Simulation summary

At the PET-OMAD-S (machine-learned potential) level, B2 InLa shows an elastic constant C11 of 37.36 GPa, an elastic constant C12 of 57.02 GPa and an elastic constant C44 of 28.50 GPa.
At the optB86b-vdW level, Mg₂Pb₂SnS₅ (space group R3m) (P = 1 GPa) shows a theoretical smallest direct gap of 0.801 eV.
As measured, MoTe2 (P63/mmc) has a smallest direct gap of 1.06 eV (roughly, as the A exciton's energy, at an unstated temperature, by spectroscopic ellipsometry, on exfoliated multilayer flakes). At the M08-HX level, 2H-MoTe₂ (space group P6₃/mmc) (uniaxially strained by +1% along [112̄0], zero transverse strain) shows a theoretical smallest direct gap of 3.297 eV.
According to MACE-MPA-0 (machine-learned potential), TiTaWAg (space group P4mm) has a formation energy of 0.06 eV per atom.
According to r2SCAN, eta-AuSn₄ (space group Ccce) (under uniaxial strain of -1.6% in the [001] direction) has a longest distance from Au to its first shell of neighbours of 2.893 Å and a mean transverse strain of 0.561 %.
According to HSE06, K2PdS2 (space group Cmc21) has a bulk modulus of 36 GPa.
At the HISS level, Y₄Sc₂WO₁₂ (space group P1) shows a transverse speed of sound in a polycrystal of 3.689 km/s and an elastic Debye temperature of 526.0 K.
According to optB88-vdW, ScNiPdIn (space group F-43m) has a density of states within about 0.2 eV of the Fermi level of 0.579 states/eV per atom and a mean Fermi velocity of 5.439 10⁵ m/s.